Computed values

r2SCAN predicts that TlHF2 in #166 (+0.5% strain applied along the [0001] axis) has a calculated band gap of 4.1 eV.
TASK gives GaAlZnSe2STe in #1 a calculated band gap of 2.8 eV.
PBEsol+DMFT predicts that Co2SrP2 in #154 has a calculated band gap of 0.0 eV.
HSE12s gives AlGa2As3 in #156 (at 1 GPa) a calculated band gap of 1.9 eV.
PBEsol+D3(BJ) gives CsRbNaAlH6 in F-43m a calculated band gap of 2.0 eV.
DD-r²SCANH gives NbFr2OF5 in #107 (-1.5% strain applied along the [100] axis) a calculated band gap of 9.2 eV.
When Ga (Cmce) at ambient pressure is measured, the band gap is 0 eV (a metal, no gap). MS-PBEl gives Ga in #166 (at 2 GPa) a calculated band gap of 0.0 eV.
r2SCAN predicts that NbZrSiC in #186 (keeping the ZrNbAlC lattice) has a calculated band gap of 0.0 eV.
HSE06 predicts that tetragonal SiS2 in I-42d (+1.12% shear strain between [110] and [001]) has a calculated band gap of 4.2 eV.
r²SCAN0 gives In3AlAs2Sb2 in Pmm2 (+1% uniaxial strain along [010]) a calculated band gap of 1.4 eV.
HSE12s predicts that Pd2Ga3 in P-3m1 has a calculated band gap of 0.0 eV.
Experiment gives ZnCu2I4 (I-42m) a band gap of 3.1 eV (film, optical absorption). WC predicts that ZnCu2I4 in #121 (-1% strain applied along the [100] axis) has a calculated band gap of 1.5 eV.
r2SCAN predicts that Sn4Ga2Co2SrBa in #38 (keeping the BaSrPt2Ga2Sn4 lattice) has a calculated band gap of 0.0 eV.
r2SCAN gives Pb4PBiO in #107 (keeping the Ba4PBiO lattice) a calculated band gap of 0.3 eV.
rVV10+U predicts that PdO2F in #20 has a calculated band gap of 0.0 eV.
r2SCAN predicts that ZrMgNa2S4 in #10 (keeping the Na2MgZrSe4 lattice) has a calculated band gap of 1.7 eV.
HLE17 predicts that Cu2NaKTe2 in #12 has a calculated band gap of 1.5 eV.
BEEF-vdW predicts that K2GeClBr3 in Immm (on the lattice of Rb2GeClBr3) has a calculated band gap of 1.7 eV.
WC gives ordered Ga0.2Al0.8N in #87 (+1.5% strain along [001], no Poisson relaxation) a calculated band gap of 3.1 eV.
HSE06 predicts that CdSrSi in #194 (keeping the SrAgSi lattice) has a calculated band gap of 0.0 eV.
HSE06 predicts that CuGeSbTe in #160 (sheared by +1.2% between the [0001] and [11-20] axes) has a calculated band gap of 0.0 eV.
DD-RSH-CAM gives AlZn2LiSe4 in #82 a calculated band gap of 3.6 eV.
PBEsol predicts that Hf10PbSi in C2/m has a calculated band gap of 0.0 eV.
evGW@r²SCAN gives CsRb5Au2Br4 in C2/m (-1% biaxial strain in the (001) plane) a calculated band gap of 6.0 eV.
LDA predicts that TiYN2 in #166 has a calculated band gap of 0.0 eV.
HSE06 gives Hg2Mg3S3Te2 in R3m a calculated band gap of 0.3 eV.
rSCAN predicts that Sr2ZrAlO6 in Fm-3m has a calculated band gap of 0.0 eV.
HLE17 predicts that Ti2Ba3O7 in #42 (-2.25% strain along [010], no Poisson relaxation) has a calculated band gap of 2.4 eV.
HSE06 predicts that MgHfGeO5 in Cmc21 has a calculated band gap of 5.5 eV.
r²SCAN+D3(BJ)-ATM gives YCdIn2 in C2/m a calculated band gap of 0.0 eV.
In experiments on Al5C3N (alloy, P63/mmc), the band gap is 2.2 eV. GW (G0W0@HSE06) predicts that Al5C3N in P63mc has a calculated band gap of 1.8 eV.
optB88-vdW predicts that NiCa2P in #38 has a calculated band gap of 0.0 eV.